Computed values

r²SCAN+D3(BJ) gives S2 Se2 Sn1 Zr1 (P2/m) a unit cell dimension a of 6.081 Å, a b-axis length of 3.724 Å and a length of lattice vector c of 6.577 Å. HSE06 gives the (110) facet of CsCl-type RbBr (11.5-Å-thick slab) a calculated minimum direct energy gap of 4.729 eV. When bulk RbBr (rocksalt, Fm-3m) is measured, the band gap is 7.4 eV. r2SCAN predicts that the (010) surface of GeSi2C2Sn (Cm) (6.9 Å film) has an electron affinity χ of 4.54 eV. SCAN predicts that Ag_Pt in Ni1 Pt1 Si2 (P4mm) (sublattice concentration 1/8) (remark: doubtful: it includes the strain energy of another functional's geometry) has a substitutional energy of 2.86 eV. PBE predicts that a two-dimensional crystal of Nb1 Se4 Sn1 Ta2 Te4 has a work function φ of 4.85 eV. LDA predicts that the (11-20) facet of F2 K1 Na1 (R-3m) (8.7-Å-thick slab) (remark: doubtful: it includes the strain energy of another functional's geometry) has a surface formation energy of 0.57 J/m². SevenNet-0 (machine-learned potential) predicts that V_Te^{×} (site 6 of 6) in Mo1 Se1 Te3 W1 (Cm) (vs. pure elements, 24 atoms/cell) (remark: doubtful: it includes the strain energy of another functional's geometry) has a ΔE_f of 1.97 eV. PW91 predicts that the (100) facet of Ir1 Nb1 Si1 (Pnma) (6.4-Å-thick slab) (remark: doubtful: it includes the strain energy of another functional's geometry) has a surface formation energy of 3.12 J/m². HSE06 predicts that O_i^{×} in Ge1 Hf1 O8 Ti1 Zr1 (I-4) (24-atom simulation cell) has a calculated widest band gap in the vicinity of the Fermi level of 4.817 eV and a calculated energy gap between occupied and unoccupied states of 4.817 eV. PBEsol gives Ca2 Cl1 F3 (R3m) a unit cell dimension a of 3.837 Å, a length of lattice vector c of 23.33 Å, a D_calc of 2.891 g/cc, an average nearest-neighbor distance of 2.346 Å and an average distance between Cl and its 10 nearest neighbours of 3.064 Å. PBE predicts that Cd1 Mg4 Se5 (R3m) has a lowest ω_opt(Γ) (< 0 if imaginary) of 29.29 cm^-1. PET-OMat-S (machine-learned potential) gives Ga substituting for Sn in SnGe7 (Pmm2) (1 in 4) a substitutional energy of -0.10 eV. PBEsol gives the (100) facet of Ca5 Sr1 (C2/m) (13.0-Å-thick slab) a DOS within ~0.2 eV of E_F of 1.119 states/eV per atom. r2SCAN gives the (10-10) facet of hexagonal close-packed Ir (7.1-Å-thick slab) a DOS within ~0.2 eV of E_F of 1.266 states/eV per atom. PET-OMat-S+D3(BJ) (machine-learned potential) gives CdI2-type SnSe2 a V/N of 25.7 Å^3/atom. In the lab, it shows a volume of 25.73 Å³/atom (diffraction). r2SCAN predicts that vanadium at the W position in C15 ZrW2 (sublattice concentration 1/16) has a DOS within ~0.4 eV of E_F of 0.494 states/eV per atom.